When a (100) slab of Al2 As3 Ga3 Sb2 (space group I-4m2) (8.4 Å slab) is calculated with SCAN (remark: doubtful: it includes the strain energy of another functional's geometry), the surface formation energy is 0.66 J m⁻². We ran PET-OMat-S (machine-learned potential) on the (001) surface of MnFe2Ni3 (space group P2/m) (18.2 Å film) and found that its surface formation energy is 2.12 J m⁻². When a neutral O vacancy (V_O) (4-fold site) in Al1 Cs1 Mo2 O8 (space group P-3m1) (relative to the pure elements, supercell of 36 atoms) is calculated with r2SCAN (remark: doubtful: it includes the strain energy of another functional's geometry), the defect formation energy is 4.80 eV. When a (0001) slab of corundum-type In2O3 (9.8 Å slab) is calculated with r2SCAN, the ionization potential is 6.70 eV. Measurements on In2O3 (Ia-3) find an ionisation energy of 8.15 eV. When ordered In0.75Ga0.25P (space group Pm) is calculated with PBEsol, the calculated band-gap energy is 0.63 eV. Measurements on In0.75Ga0.25P (P63mc) find a band gap of 1.6 eV (nanostructure, 10 K, photoluminescence assigned to band-to-band emission). When the (001) surface of FeNi4 (space group Immm) (6.1 Å film) is calculated with PW91, the average DOS within approximately ±0.2 eV of the Fermi level is 1.715 states/eV per atom, the spin polarisation in the vicinity of the Fermi level is -73.86 % and the max. atomic spin moment ms is 2.550 μ_B. We ran MACE-MPA-0 (machine-learned potential) on a (100) slab of Br1 Cs3 I2 (space group Cmmm) (15.7 Å slab) and found that its surface formation energy is 0.14 J m⁻². When a neutral Sc interstitial in MgScAlO4 (space group R3m) (under +0.5% of biaxial strain in the (0001) plane (on the ordered crystal's own axes), 28-atom cell) is calculated with HSE03 (remark: doubtful: the moment doesn't fit the electron count, so bands are partly filled on this k-mesh), the calculated largest Eg near the Fermi energy is 4.922 eV, the calculated energy gap between occupied and unoccupied states is 0.000 eV, the total magnetic moment per cell is 0.504 μ_B and the max. atomic spin moment ms is 0.330 μ_B. We ran PBEsol on Au4 Ca1 O8 Sr1 (space group I-4) and found that its density is 9.290 g/cm^3, its avg. NN distance rNN is 2.072 angstrom, its lattice constant a is 6.079 angstrom, its unit cell dimension c is 10.10 angstrom, its average distance d_avg from Sr to the 8 nearest atoms is 2.587 angstrom and its average distance d_avg from Ca to the 8 nearest atoms is 2.507 angstrom. We ran SevenNet-0 (machine-learned potential) on Cd1 Ge1 O8 Sn2 Zn2 (space group C2/m) and found that its bulk modulus K is 118 GPa. When ordered AlAs0.25P0.75 (space group P-43m) is calculated with rSCAN (remark: doubtful: it includes the strain energy of another functional's geometry), the heat of formation is -0.74 eV atom⁻¹. When a (001) slab of Hf2 N3 Ti1 (space group Immm) (18.7 Å slab) is calculated with PBEsol, the avg. NN distance rNN is 2.157 angstrom, the slab thickness d between the centres of the outermost atoms is 16.98 angstrom and the minimum nearest-neighbour distance is 2.048 angstrom. We ran LDA on La4AgHgCu2Sb8 (space group I-42m) (remark: doubtful) and found that its average DOS within approximately ±0.4 eV of the Fermi level is 0.216 states/eV per atom. When the (11-20) surface of SiGe (space group P-3m1) (4.0 Å film, hydrogen-capped) is calculated with PBEsol, the E_vac − E_CBM is 2.90 eV. We ran PBE on a (11-20) slab of L11 NiCu (space group R-3m) (8.8 Å slab) and found that its electron work function is 4.52 eV. We ran PBE0@PBE on a (010) slab of Hf1 O4 Sn1 (space group P2_1/m) (7.0 Å slab) and found that its calculated band-gap energy is 5.21 eV.